First-principles data

crystal; symmetry; system; functional; mean atomic volume [Å^3/atom]; expt.
Ge4MoTi; C2/m; -; GAM; 15.0; -
Zr6WPt; I4/mmm; at 3 GPa; DFT (PBEsol); 19.5; -
ZrRu2Sn; Fm-3m; -0.5% biaxial strain in the (001) plane; HSE06 hybrid DFT; 16.3; -
ordered Ge0.6Si0.4; I4_1/amd; -; r2SCAN meta-GGA; 21.6; -
ordered ZnS0.5Te0.5; P3m1; +1% uniaxial strain along [11-20]; Stillinger-Weber (force field); 24.2; -
wurtzite AlAs; P63mc; -; GFN1-xTB (tight binding); 21.7; AlAs (F-43m): volume = 22.67 Å³/atom (diffraction)
IrO2; P42/mnm; +2% uniaxial strain along [110]; r2SCAN meta-GGA; 10.8; unstrained IrO2 (P42/mnm): volume = 10.68 Å³/atom (diffraction)
Se2Sn; Pbcn; -; LAK; 27.6; Se2Sn (P-3m1): volume = 25.73 Å³/atom (diffraction)
Sn2Ge3S2Se3; R3m; at 1 GPa; PET-MAD-S 1.6 (machine-learned potential); 23.8; -
NbPd2; Immm; -; DFT (PBEsol); 15.3; -
SiO2; Ima2; -; r2SCAN meta-GGA; 17.9; SiO2 (P3121): volume = 12.56 Å³/atom (diffraction)
Bi2Te3; R-3c; -; r2SCAN meta-GGA; 38.5; Bi2Te3 (R-3m): volume = 33.87 Å³/atom (diffraction)
CGe3Si2Sn2; Amm2; -4.5% uniaxial strain along [001]; DFT-LDA; 20.2; -
BaGe2Zn2; Fmmm; -; MACE-MPA-0 (machine-learned potential); 22.5; -
CsO4TaTl2; Cm; -; DFT (PBEsol); 22.8; -
As2BeIn2P2Sn; C2; at 2 GPa; DFT-LDA; 22.4; -